r²SCAN run on greenockite (cadmium monosulfide) finished: C33 = 93.63 GPa, C44 = 14.63 GPa, ν (Hill average) = 0.374, polycrystalline longitudinal sound velocity = 4.206 km s⁻¹, speed of sound (shear waves, polycrystal) = 1.889 km s⁻¹, Debye characteristic temperature from elastic data = 215.5 K; vs experiment: C33 = 91.83 GPa (wurtzite, single crystal, 300 K, adiabatic), C44 = 14.7 GPa (hexagonal, single crystal, 293 K, ultrasonic), Poisson's ratio = 0.364 (isotropic average of measured elastic constants), longitudinal speed of sound = 4.5 km/s (single crystal, 300 K, piezoelectrically active mode), transverse speed of sound = 1.79 km/s, Debye temperature = 216 K (calorimetric, low-temperature limit, T = 0; Mn impurity present)
GGA-PBE run on InBN₂ (P-4m2, No. 115) finished: C33 = 405.6 GPa, C44 = 112.3 GPa, ν (Hill average) = 0.272, polycrystalline longitudinal sound velocity = 7.464 km s⁻¹, speed of sound (shear waves, polycrystal) = 4.175 km s⁻¹, Debye characteristic temperature from elastic data = 639.1 K